Calculated properties

- IrCo2NiGa4 (R-3m), (11-20) surface, 8.2 Å film: r2SCAN meta-GGA avg. NN distance rNN 2.474 angstrom, slab thickness d between the centres of the outermost atoms 6.464 angstrom, closest atom–atom distance 2.430 angstrom
- Ga₄AuAgPt₂ (Pm, monoclinic): optPBE-vdW heat of formation -0.38 eV per atom
- LaYAl2 (P4/mmm), (110) surface, 10.3 Å film: vdW-DF3-opt1 (remark: doubtful: it includes the strain energy of another functional's geometry) γ_surf 1.16 J m⁻²
- Hg₃Cd₃S₅Te (Cm, monoclinic), neutral S monovacancy (V_S) (site 1 of 3), 36-atom cell, from the pure elements: HSE06 hybrid DFT (remark: doubtful: it includes the strain energy of another functional's geometry) energy of formation 1.73 eV
- AgCu5Zn4 (P4/mmm), Au substituting for Ag, 1 in 4: r2SCAN meta-GGA (remark: doubtful: two programs disagree under PBEsol) unit cell dimension c 15.70 angstrom
- SnNi₂Sb (P6̄m2, hexagonal), neutral Sn monovacancy (V_Sn), 32-atom cell, from the pure elements: AM05 (remark: doubtful: it includes the strain energy of another functional's geometry) energy of formation 3.05 eV
- TiRb₂Sb₂ (Ibam, orthorhombic): HSE06 hybrid DFT volume 41.1 A^3/atom
- MoCa₂O₅ (C2, monoclinic): HSE06 hybrid DFT unit-cell parameter a 10.46 angstrom, lattice parameter b 4.361 angstrom, unit cell dimension c 6.427 angstrom, mass per unit volume 3.518 g/cm³, avg. NN distance rNN 1.941 angstrom, β angle of the conventional unit cell 124.5 deg
- Au₄Ni (100) surface (I4/m, tetragonal), 9.5 Å film: r2SCAN meta-GGA avg. NN distance rNN 2.666 angstrom, slab thickness d between the centres of the outermost atoms 8.812 angstrom, closest atom–atom distance 2.594 angstrom
- Sc₂YGdO₆ (Pmn2₁, orthorhombic): HSE06 hybrid DFT calculated band gap 6.24 eV
- SnGe₂Si₄C₃ (Cm, monoclinic): HSE12 average DOS within approximately ±0.4 eV of the Fermi level 0.102 states/eV per atom
- rutile GeO2 (P42/mnm), Rh substituting for Ge, 1 in 8: r2SCAN meta-GGA (remark: doubtful: differences from other cells or methods may come from unequal k-meshes, smearings or other settings) maximum site-projected spin moment 0.555 μB
- Zn₂Hg₃CdS₆ (P3m1, trigonal), neutral S monovacancy (V_S) (site 1 of 6), 36-atom cell: HSE06 hybrid DFT mean radial shift ⟨Δr⟩ of the defect's first neighbours (negative if inward) -0.325 angstrom, largest atomic shift in the host crystal 0.570 angstrom
- MoSeTe (P6₃mc, hexagonal), neutral Se monovacancy (V_Se), 24-atom cell, from the pure elements: MACE-MPA-0 (machine-learned potential) (remark: doubtful: it includes the strain energy of another functional's geometry) energy of formation 2.76 eV
- NiZr₆Cl₁₅ (Im3̄m, cubic), S dopant on a Cl site (S_Cl) (site 1 of 2), 1 in 30: DFT (PBEsol) energy of substitution 0.83 eV
- Sn₂Se₃ (R3̄m, rhombohedral), two-dimensional crystal, 2 layers: LDA (VWN) average DOS within approximately ±0.2 eV of the Fermi level 0.423 states/eV per atom
- Ni₂Zr₃Si₄ (C2/m, monoclinic): DFT-LDA calculated band gap 0.00 eV
- Ca₃Sr₄ (I4/mmm, tetragonal): r²SCAN+SOC average DOS within approximately ±0.2 eV of the Fermi level 1.464 states/eV per atom
- SnHf₂, thin film exposing the (001) face, about 14 Å thick, with Nb for the outermost Hf: DFT-LDA average DOS within approximately ±0.2 eV of the Fermi level 1.340 states/eV per atom
- LaPtSi2 (Cmcm), neutral Si vacancy (3-fold site), 32-atom cell, from the pure elements: DFT (PBEsol) energy of formation 2.06 eV
- BiSeI (010) surface (Pnma, orthorhombic), 6.3 Å film: r2SCAN meta-GGA CBM depth below vacuum 4.12 eV; vs measured: BiSeI (Pnma): electron affinity 4.1 eV (film, UPS ionisation energy minus the measured optical gap)
- MnCaSb₂ (101) surface (P4/nmm, tetragonal), 11.9 Å film: optB86b-vdW (remark: not the ground state) average DOS within approximately ±0.2 eV of the Fermi level 0.573 states/eV per atom, spin polarization near EF -14.67 %, maximum site-projected spin moment 2.754 μB
- Pd3Cu2Au3 (Amm2): PET-OMAD-S (machine-learned potential) heat of formation -0.09 eV per atom
- SnGe₁₁ (Cm, monoclinic), In dopant on a Sn site (In_Sn), 1 in 4: DFT (PBEsol) average DOS within approximately ±0.4 eV of the Fermi level 0.106 states/eV per atom